Calculated properties

[HSE06@PBE] rhombohedral BiSbS3 [R3m]: theoretical smallest direct gap = 0.814 eV
[LAK] ilmenite-type KSbO3: theoretical smallest direct gap = 3.868 eV
[DFT-HSE06] rhombohedral LaYLu2O6 [R32], on the lattice of LaYSc2O6: theoretical smallest direct gap = 5.921 eV
[PBE+D3(BJ)] tetragonal CsKFCl [P4/mmm]: theoretical smallest direct gap = 4.387 eV
[DFT-PBE] tetragonal Pb2MoWO8 [I-4], -1% uniaxial strain along [110]: theoretical smallest direct gap = 2.965 eV
[HSE06@PBE] orthorhombic Na2KSe3 [Amm2]: theoretical smallest direct gap = 1.835 eV
[DFT-HSE06] In2PAs [P-4m2], +3.6% shear strain between [110] and [001]: theoretical smallest direct gap = 0.816 eV
[DFT-r2SCAN] ferroelectric LiTaO3, -1.5% uniaxial strain along [11-20]: theoretical smallest direct gap = 4.356 eV [experiment: unstrained LiTaO3 (R3c): smallest direct gap 4.9 eV (298 K)]
[DFT-PBE] cubic SrHfO3: theoretical smallest direct gap = 4.040 eV [experiment: SrHfO3 (Pnma): band gap 6.1 eV (film, spectroscopic ellipsometry)]
[PBEsol0] B1 BaTe: theoretical smallest direct gap = 3.362 eV
[HSE06@PBE] rhombohedral ordered K0.5Na0.5F [R-3m], +2.25% shear strain between [11-20] and [0001]: theoretical smallest direct gap = 8.349 eV
[DFT-PBEsol] orthorhombic CsHClF [Ima2]: theoretical smallest direct gap = 5.195 eV